First-principles data

Au1 Cd1 Cs1 Se2 (Cmme), under biaxial strain of -1.5% in the (001) plane / r2SCAN / static k value 9.8
Ag1 Cu1 Sn1 Y2 (Amm2), at a pressure of 2 GPa / PET-OMAD-S (machine-learned potential) / lowest optical phonon frequency at Γ (imaginary shown as negative) 92.13 1/cm
Cd1 Se1 (P4₂/mnm) / HSE06 / lowest optical phonon frequency at Γ (imaginary shown as negative) 17.63 1/cm
Cd3 Hg1 Se2 Te2 (Cmm2) / r2SCAN / lowest optical phonon frequency at Γ (imaginary shown as negative) 17.65 1/cm / isotropic average of the lattice thermal conductivity tensor at 300 K 1.248 W/m-K / isotopically pure lattice thermal conductivity κ_pure at 300 K, averaged over x, y and z 1.254 W/m-K
Ba3 O9 Y4 (R3) / MGGAC / calculated energy gap 4.13 eV [experiment: band gap 5.59 eV (powder, diffuse reflectance)]
BiS2 (C2/c) / HSE06 / lowest optical phonon frequency at Γ (imaginary shown as negative) -82.12 1/cm
Au2 Ba1 Se4 Si1 (I222) / PET-OMat-S (machine-learned potential) / bulk elastic modulus 26 GPa
Ba2 Ir1 O4 (I4/mmm), under biaxial strain of +1% in the (110) plane / r2SCAN / volume 15.5 A^3/atom